At the r²SCAN+rVV10 level, hexagonal Zr2CAs (space group P6_3/mmc, no. 194) shows a formation energy of -1.17 eV/atom. At the DFT-r2SCAN level, orthorhombic La-Rh-Ga compound La2Rh4Ga3 (space group Cmce, no. 64) shows a net magnetic moment μ of 0.00 Bohr magnetons per atom. According to DFT-r2SCAN, rhombohedral strontium ruthenium oxide (SrRu2O8) (space group R-3, no. 148) has a reflectance contrast between polarisations at 633 nm of 1 points, a mean interband contribution to Im ε between 800 and 2500 nm of 0.3, an average 700–1350 nm optical absorption per particle volume for a small spherical nanoparticle in water of 0.047 μm² per μm³ and an average 400–700 nm optical absorption per particle volume for a small spherical nanoparticle in water of 2.9 μm² per μm³. At the PBE0 level, orthorhombic TaNaO3 (space group Pnma, no. 62) shows a net magnetic moment μ of 0.00 Bohr magnetons per atom. At the DFT-r2SCAN level, orthorhombic Y3Ge3Si2 (space group Fdd2, no. 43) shows a min. plasma freq. over all directions of 1.99 eV, a maximum plasma frequency over all directions of 3.28 eV, an a-axis plasma frequency of 2.35 eV, a Drude plasma frequency for E ∥ b of 3.28 eV, a c-axis plasma frequency of 1.99 eV and an rms Fermi velocity of 3.85 10⁵ m/s. At the r²SCAN with the coupling to phonons level, trigonal yttrium scandium sulfide (YSc2S3) (space group P-3m1, no. 164) shows a Sommerfeld coefficient γ (r2SCAN, SOC-corrected where applicable) of 12.74 mJ/(mol K²). At the DFT-HSE06 level, monoclinic lanthanum bismuth sulfide (LaBiS3) (space group P2_1/m, no. 11) shows a calculated direct band gap of 1.95 eV. At the r²SCAN+rVV10 level, hexagonal ZnIn2S4 (space group P-3m1) shows a calculated band gap of 0.51 eV. As measured, ZnIn2S4 (phase not stated) has a band gap of 2.6 eV (single crystal, photoelectric measurements). According to DFT-r2SCAN, cubic tin arsenide (SnAs) (space group Pm-3m, no. 221) has a formation energy of 0.32 eV/atom. According to DFT-HSE06, cubic BN (space group F-43m, no. 216) has a calculated band gap of 5.81 eV. As measured, it has a band gap of 6.0 eV (cubic). At the Boltzmann equation in r²SCAN+rVV10 level, tetragonal Sc2SiSe (space group I4_1/amd, no. 141) (temperature: 300, grain: 20) shows an average frequency-normalised phonon linewidth at 300 K (Boltzmann transport, r2SCAN) of 0.50 % and a coherence fraction κC/(κP + κC) at 300 K from r2SCAN BTE calculations of 1.75 %. According to G0W0 from r²SCAN (with r²SCAN's spin-orbit coupling added), In3PTe3 (space group R3m) has a calculated minimum direct band gap (G0W0+SOC) of 1.56 eV and a calculated difference between the direct and fundamental band gaps (G0W0+SOC) of 0.00 eV. At the r²SCAN+rVV10 level, rhombohedral gadolinium tin iodide (Gd2SnI2) (space group R-3m, no. 166) shows a bulk elastic modulus of 24 GPa. According to DFT-HSE06, chalcopyrite SnZnP2 (carriers: electrons) has a me* (HSE06, lightest direction) of 0.12 m₀, a maximum eigenvalue of the electron effective mass tensor at the HSE06 level of 0.13 m₀, an assured electron density-of-states effective mass (HSE06) of 0.12 m₀, an electron complexity factor (HSE06) of 0.9, an assured n-type complexity factor calculated with the HSE06 hybrid functional of 0.9 and a min[E_CB2(k) − E_CB1(k)] for k near the CBM (HSE06) of 0.00 eV. At the evGW0 level, BaY2S4 (space group Pnma) shows a calculated band gap of 3.49 eV. At the DFT-r2SCAN level, rhombohedral Li-Sr-Mg compound Li2Sr2Mg15 (space group R-3m, no. 166) shows a bulk elastic modulus of 31 GPa. According to r²SCAN+rVV10, monoclinic magnesium ruthenium silicide (Mg2RuSi2) (space group C2/m, no. 12) has a bulk elastic modulus of 102 GPa. At the r²SCAN0 level, tetragonal titanium tin oxide (TiSn2O4) (space group P4_2/mbc, no. 135) shows a calculated band gap of 2.86 eV. Experimentally, TiSn2O4 (P42/mbc) has an optical gap of 1.5 eV (roughly, the onset of the photovoltage, at an unstated temperature, by surface photovoltage spectroscopy, on a powder). At the r²SCAN+rVV10 level, Na2NpSe3 (space group C2/m) shows an average volume per atom of 25.6 Å3/atom. According to r²SCAN, from the Fermi surface, orthorhombic scandium zirconium nitride (Sc2ZrN3) (space group Immm, no. 71) has a mean plasma energy ħω_p of 5.46 eV. According to DFT-r2SCAN, AlNbO4 (space group Cmmm) has an electron band mass of 1.03 m₀. According to DFT-r2SCAN, corundum-type V2O3 (space group R-3c, no. 167) has a formation energy of -2.67 eV/atom. As measured, V2O3 (R-3c) has a formation enthalpy of -1218.8 kJ/mol, or -2.5264 eV/atom (hexagonal, 298 K). According to DFT-HSE06, MgCd4S5 (space group I-4) has a lattice thermal conductivity along the most conductive direction at 300 K from the Boltzmann transport equation with HSE06 of 9.86 W m-1 K-1. At the phonons at Γ and the response to a field (r²SCAN+rVV10) level, cubic potassium tin oxide (K2Sn2O3) (space group I2_13, no. 199) (temperature: 900, bands: hse06, carriers: electrons, doping: 19) shows a total (electronic + ionic) dielectric constant passed to AMSET of 8.7 and an effective polar optical phonon energy of 48 meV. At the DFT-r2SCAN level, the tetragonal Zn3Sr2As2O2(103) surface (space group I4/mmm, no. 139) shows a surface energy γ of 0.74 J/m^2. At the r²SCAN+rVV10 level, orthorhombic SrB2O4 (space group Pbcn, no. 60) shows a formation energy of -2.95 eV/atom. At the r²SCAN+rVV10 level, orthorhombic Ag2GeS3 (space group Cmc2_1, no. 36) shows a bulk elastic modulus of 58 GPa. According to DD-RSH-CAM with spin-orbit coupling, orthorhombic cesium telluride (Cs2Te3) (space group Cmc2_1, no. 36) has a calculated band gap of 1.36 eV. At the DFT-r2SCAN level, triclinic GaSiO3 (space group P1, no. 1) shows a first-step gravimetric water uptake from ice, relative to the starting solid of 12.4 %. At the r²SCAN's bands fitted to HSE06's (with spin-orbit coupling) level, beta-InSe (space group P6_3/mmc, no. 194) shows a HSE06+SOC band gap of the bands used of 1.09 eV. At the phonons alone in PBEsol, with the spins held in order, at 300 K level, orthorhombic vanadium tungsten manganese boride (VWMnB4) (space group Imm2, no. 44) shows a resistivity due to electron-phonon scattering at 300 K of 28.03 μΩ·cm and a phonon-limited electron mean free path at 300 K of 5.3 nm. According to r²SCAN+rVV10, BaZnBi2 (space group I4/mmm) has a spectral bandwidth of optical hyperbolicity of 1.07 eV, a chroma of 13, a perceptual lightness L* of 70, a CIELAB a* of 0.00, a CIELAB b* of -13 and a lowest principal plasma energy of 0.65 eV.